DFT results

Mn₅ZnGa₂ intermetallic [I4/mmm], (100) surface, 3.8 Å film by DFT-PBEsol (remark: doubtful) → D(E) averaged from about 0.2 eV below to about 0.2 eV above E_F 0.858 states/eV per atom, DOS spin polarization near E_F -37.11 %, maximum atom-resolved spin moment 3.117 μB
BaWFeP₂ (barium tungsten iron phosphide) [I-4m2] by DFT-r2SCAN → enthalpy of formation -0.69 eV per atom
rock-salt GaAs [Fm-3m] by DFT-PBEsol → volume per atom 18.7 A^3/atom; vs lab value: GaAs (F-43m): volume 22.59 Å³/atom (diffraction)
Ca₄YIn₅ intermetallic [P4/mmm], (110) surface, 5.4 Å film by DFT-HSE06 → D(E) averaged from about 0.2 eV below to about 0.2 eV above E_F 0.690 states/eV per atom
Mg3MnO4 [I4/mmm], (100) surface, 8.5 Å film by HSE12 (remark: not the ground state; doubtful: this k-mesh is coarse for a metal) → conduction band minimum below the vacuum level 1.38 eV
Sr₂ZnReO₆ (strontium zinc rhenium oxide) [I4/m] by DFT-r2SCAN → computed VBM–CBM gap 0.00 eV
Ce2In, (11-20) film, about 8 Å thick, with La for the outermost Ce by DFT-PBEsol → D(E) averaged from about 0.2 eV below to about 0.2 eV above E_F 2.640 states/eV per atom, DOS spin polarization near E_F 32.20 %, maximum atom-resolved spin moment 0.757 μB
Nb₁₀Ge₇ (niobium germanide) [P-31m], V_Nb⁰ (site 3 of 3), 34-atom cell, Nb-rich by DFT-PBEsol → energy of formation 1.71 eV